Calculated properties

When hexagonal Cu5Co3Ru2 (P-6m2) ((10-10) biaxial strain, ε = +2%) is calculated with PBE, the volume is 12 Å³/atom. We ran PBE on monoclinic VNbRu2N4 (Cm) and found that its shortest distance from Ru to its first shell of neighbours is 2.029 Å and its longest distance from Ru to its first shell of neighbours is 2.288 Å. We ran LDA on tetragonal GaSb (P4/nmm) (remark: doubtful) and found that its density of states within about 0.2 eV of the Fermi level is 0.493 states/eV per atom and its mean Fermi velocity is 8.568 10⁵ m/s. When Pd (Fm-3m) is calculated with r2SCAN, the density of states within about 0.2 eV of the Fermi level is 2.059 states/eV per atom, the mean Fermi velocity is 2.914 10⁵ m/s, the shear modulus (Hill average) is 39.68 GPa, the Young's modulus (Hill average) is 111.1 GPa, the elastic constant C11 is 214.4 GPa and the elastic constant C12 is 171.6 GPa. When Pd (Fm-3m) is measured, the shear modulus is 46.1 GPa (fcc), the Young's modulus is 117 GPa (cold worked), the C11 is 227.1 GPa (single crystal, 300 K) and the C12 is 177.1 GPa (single crystal, 293 K, ultrasonic). We ran HSEsol on FeOCl-type TiNBr ((001) biaxial strain, ε = +0.75%) and found that its theoretical smallest direct gap is 1.438 eV. When monoclinic ordered W0.25Mo0.75N (C2/m) ((001) biaxial strain, ε = +0.75%) is calculated with PET-OMAD-S (machine-learned potential), the volume is 10 Å³/atom. When HfPdSe4 (P2/m) (+1.5% biaxial strain in the (100) plane) is calculated with rev-vdW-DF2, the longest distance from Pd to its first shell of neighbours is 2.617 Å and the strain normal to the (100) plane is -1.744 %. We ran PBEsol on tetragonal WSiC2 (P-4m2) and found that its lattice constant a is 3.138 Å, its lattice constant c is 4.757 Å, its density is 8.367 g/cm³ and its mean distance to the nearest neighbour is 1.940 Å. We ran PBEsol on wurtzite MgS (P63mc) and found that its lattice constant a is 4.025 Å, its lattice constant c is 6.417 Å, its density is 2.079 g/cm³ and its mean distance to the nearest neighbour is 2.444 Å. Experiment gives MgS (Fm-3m) a density of 2.68 g/cm³ (pycnometry). We ran PBEsol on orthorhombic Hf3Sn3N8 (Imm2) and found that its theoretical smallest direct gap is 1.119 eV. When monoclinic VTaO5 (Cm) (lattice parameters set to TaNbO5 values) is calculated with LDA, the theoretical smallest direct gap is 1.698 eV. We ran GFN1-xTB (tight binding) on bulk Janus 3R-MoSSe ((0001) biaxial strain, ε = -2%) (remark: doubtful: it relaxed to a cell whose proportions differ from the given one's by over 8%) and found that its theoretical smallest direct gap is 1.552 eV.